Simulation summary

Task: estimate the CHGNet 0.3.0 (machine-learned potential) result for rhombohedral scandium gallium oxide ScGaO₃ (space group R32, no. 155).
Answer: average volume per atom 11 Å³ per atom

Q: What does r2SCAN+rVV10 give for PbS (space group I4/mmm)?
A: The Voigt–Reuss–Hill shear modulus is 33.03 GPa, the aggregate Young's modulus Y (VRH) is 83.84 GPa, the relative energy (rocksalt phase = 0) is 1.55 meV/atom and the Voigt-Reuss-Hill Poisson ratio ν_VRH is 0.269.
Experiment gives PbS (Fm-3m) a Poisson's ratio of 0.276 (isotropic average of measured elastic constants). Experiment gives PbS (galena, Fm-3m) a shear modulus of 32.6 GPa (293 K). Experiment gives PbS (rock salt, Fm-3m) a Young's modulus of 70.2 GPa (ultrasonic sound velocity).

Task: estimate the revPBE result for orthorhombic ZnHgSSe (space group Pmm2, no. 25).
Answer: average volume per atom 26 Å³ per atom

Task: estimate the MACE-MPA-0 (machine-learned potential) result for B2 ZrPd (space group Pm3̄m, no. 221) (remark: doubtful: the cell is unstable against strain in DFT).
Answer: bulk elastic modulus 127 GPa

Task: estimate the PET-OMat-S (machine-learned potential) result for tetragonal hafnium cobalt nickel silicide HfCoNiSi₂ (space group I4̄m2, no. 119).
Answer: ΔHf -0.7 eV/atom

Task: estimate the GFN1-xTB (tight binding) result for orthorhombic tantalum tungsten selenide TaW₃Se₈ (space group Pmm2, no. 25).
Answer: softest optical mode frequency at q = 0 (negative if unstable) 20.48 1/cm

Task: estimate the r2SCAN+rVV10 result for tetragonal Sr₂CuTeO₆ (space group I4/m, no. 87).
Answer: bulk elastic modulus 139 GPa

Q: What does GGA-PBE give for tetragonal ordered Mg₀.₅Zn₀.₅O (space group P4̄m2, no. 115) (+1% biaxial strain parallel to (001))?
A: The strain energy Es is 0.691 meV/atom and the average in-plane normal stress (+ tensile, − compressive) is 0.948 GPa.

Q: What does HSE06 give for a sheet of ScGe2SbSe5 (remark: doubtful)?
A: The IP is 5.0 eV.

Q: What does GGA-PBE give for orthorhombic tungsten molybdenum sulfide W₂MoS₉ (space group Cmmm, no. 65) (at p = 4.5 GPa)?
A: The a is 8.925 Å, the lattice parameter b is 15.45 Å, the unit-cell parameter c is 4.598 Å, the volumetric mass density is 3.939 g/cm^3, the avg. NN distance rNN is 2.308 Å and the minimum first-shell coordination distance d_min of S is 2.299 Å.

Q: What does MACE-MPA-0 (machine-learned potential) give for tetragonal strontium titanium oxide SrTiO₃ (space group P4mm, no. 99)?
A: The average volume per atom is 12 Å³ per atom.
In experiments on SrTiO3 (Pm-3m), the volume is 11.91 Å³/atom (diffraction).

Q: What does LDA give for beta-Si₃N₄ (+1.2% biaxial strain parallel to (0001))?
A: The average volume per atom is 11 Å³ per atom.
When unstrained Si3N4 (P63/m) is measured, the volume is 10.39 Å³/atom (150 K, diffraction).

Q: What does GGA-PBEsol give for monoclinic CdAl₂Se₂Te₂ (space group C2, no. 5) (-1.5% biaxial strain parallel to (001))?
A: The largest Al–ligand distance in the first coordination shell is 2.624 Å and the εzz (z normal to the (001) plane) is 1.129 %.

Q: What does r²SCAN give for SiGe (space group P63/mmc) (remark: doubtful: it includes the strain energy of another functional's geometry)?
A: The ΔHf is 0.5 eV/atom.

Task: estimate the TPSS result for trigonal cadmium sulfide CdS (space group P3₁21, no. 152) (remark: doubtful: it includes the strain energy of another functional's geometry).
Answer: E − EZB 76.17 meV/atom

Q: What does GGA-PBEsol give for orthorhombic ordered Mg₀.₇₅Zn₀.₂₅O (space group Pmm2, no. 25) (ε_biax = +1.5% in the (010) plane, all other strains zero)?
A: The theoretical band gap is 1.7 eV.

Task: estimate the GGA-PBE result for TiMn4Al8 (space group I4/mmm).
Answer: average volume per atom 14 Å³ per atom

Q: What does MACE-MPA-0 (machine-learned potential) give for LaLu2TiO6 (space group P3m1)?
A: The average volume per atom is 13 Å³ per atom.

Q: What does CHGNet 0.3.0 (machine-learned potential) give for monoclinic Cs₂Ag₄Cl₄IBr (space group Pm, no. 6) (uniaxial [001] strain of -2.4%, laterally clamped)?
A: The strain energy Es is 0.401 meV/atom and the uniaxial tensile stress (negative in compression) is -0.157 GPa.

Task: estimate the LDA result for ZrPtSi2 (space group Pmn21).
Answer: mean density of states in a window of roughly ±0.2 eV centred on EF 0.257 states/eV per atom

Task: estimate the GGA-PBEsol result for orthorhombic indium gold oxide InAuO (space group Cmme, no. 67) (-1% biaxial strain parallel to (100)).
Answer: largest Au–ligand distance in the first coordination shell 2.012 Å and εzz (z normal to the (100) plane) 1.254 %

Q: What does PET-OMat-S (machine-learned potential) give for orthorhombic intermetallic PtPdAuIn (space group Pmm2, no. 25) (-0.5% biaxial strain parallel to (001))?
A: The strain energy Es is 0.499 meV/atom and the average in-plane normal stress (+ tensile, − compressive) is -0.924 GPa.

Q: What does PET-OMat-S (machine-learned potential) give for hieratite (K₂SiF₆) (ε_biax = +3% in the (001) plane, all other strains zero)?
A: The strain energy Es is 3.732 meV/atom and the average in-plane normal stress (+ tensile, − compressive) is 1.179 GPa.

Q: What does PET-OMat-S (machine-learned potential) give for trigonal Al₂B₂N₃As (space group P3m1, no. 156)?
A: The softest optical mode frequency at q = 0 (negative if unstable) is 104.5 1/cm.